Crystal  Space group  System  Method  Remark  Result  expt.
ZrO2  Pbcn  +4.5% shear strain between [100] and [001]  PBEsol  -  hole mass (harmonic mean over directions) 2.801 m_e; energy relative to the unstrained cell 8.756 meV/atom; shear stress 4.914 GPa  -
Bi2TiAlO6  I4/m  at 3 GPa  rSCAN  doubtful  density of states within about 0.2 eV of the Fermi level 0.333 states/eV per atom  -
Ge$_2$Si$_7$Sn$_7$  #156  under 4 GPa pressure  GFN1-xTB (tight binding)  -  volume 25 Å³ per atom  -
Cu$_2$LaSi$_2$  #139  -  PET-MAD-S 1.6 (machine-learned potential)  without LO-TO splitting  highest zone-center phonon 367 cm⁻¹  -
Ba$_2$La$_2$O$_{11}$V$_4$  #65  -  PBE+U  -  lattice constant a 8.087 Å; lattice constant b 15.76 Å; lattice constant c 4.049 Å  -
S$_3$SeSnTa  -  sheet  PBEsol  -  work function 5.3 eV  -
α-Co  #194  biaxially strained by -1.6% in the (0001) plane  PET-OMat-S (machine-learned potential)  -  energy relative to the unstrained cell 6.079 meV/atom; mean in-plane stress, positive in tension -5.205 GPa  -
PbSe$_2$Zn  #156  -  PET-MAD-S 1.6 (machine-learned potential)  doubtful: it relaxed to a cell whose proportions differ from the given one's by over 8%  formation energy -0.6 eV per atom  -
HfZr2NbO8  P-4m2  -  PBEsol  -  lattice constant a 3.562 Å; lattice constant c 10.20 Å; density 7.463 g/cm³; mean distance to the nearest neighbour 2.061 Å; shortest distance from Zr to its first shell of neighbours 2.069 Å; longest distance from Zr to its first shell of neighbours 2.070 Å  -
As$_2$Pd$_2$Sr  #139  -  PBE  -  lattice constant a 4.441 Å; lattice constant c 10.36 Å; density 7.319 g/cm³; mean distance to the nearest neighbour 2.735 Å  a = 4.383, c = 10.179 Å
NNb  #186  -  r2SCAN  doubtful: it includes the strain energy of another functional's geometry  formation energy -1.0 eV per atom  NNb (phase not stated): formation enthalpy -236.4 kJ/mol (298.15 K)
KCu2BN2  I4/mmm  -  r2SCAN  -  computed band gap 0.5 eV  -
zinc-blende OZn  -  -  Tersoff (force field)  without LO-TO splitting  highest zone-center phonon 661 cm⁻¹  OZn (P63mc): highest zone-centre phonon 551.7 cm⁻¹ (single crystal, 10 K, inelastic neutron scattering)
CsAuAgCl3  Ama2  -  PBE+D4  -  volume 30 Å³ per atom  -
O$_9$PbSr$_3$Zr$_2$  #123  -  SevenNet-l3i5 (machine-learned potential)  without LO-TO splitting  highest zone-center phonon 733 cm⁻¹  -
Hg3SSeTe  P3m1, trigonal  biaxial ε∥ = +0.8%, (0001) plane  PET-OMat-S (machine-learned potential)  -  energy relative to the unstrained cell 0.821 meV/atom; mean in-plane stress, positive in tension 0.542 GPa  -
TaP  I41md  -  PET-OMAD-S (machine-learned potential)  -  volume 15 Å³ per atom  -
Sb4SSe2Te3  Cm  -2% biaxial strain in the (001) plane  PET-OMAD-S+D3(BJ) (machine-learned potential)  -  volume 26 Å³ per atom  -
Bi$_2$O$_3$  #167  -  PBE  -  volume 17 Å³ per atom  Bi2O3 (P-421c): volume 16.88 Å³/atom (diffraction)
NZr  #187  -  MACE-MPA-0 (machine-learned potential)  -  volume 12 Å³ per atom  NZr (Fm-3m): volume 11.99 Å³/atom (diffraction)
Al$_3$InN$_4$  #156  -  PBE  -  lowest optical phonon at the zone centre (negative if imaginary) 93.87 cm⁻¹; mean electronic relative permittivity 5.393  -
AsIn$_3$NP  #156  -  revPBE  doubtful: it includes the strain energy of another functional's geometry  formation energy 0.1 eV per atom  -
rock-salt GaP  #225  -  PET-OMAD-S (machine-learned potential)  -  elastic Debye temperature 323.5 K  GaP (cubic, F-43m): Debye temperature 445 K (300 K)
La$_2$O$_6$ScTi  #225  -  PBE  doubtful: it includes the strain energy of another functional's geometry  formation energy -3.2 eV per atom  -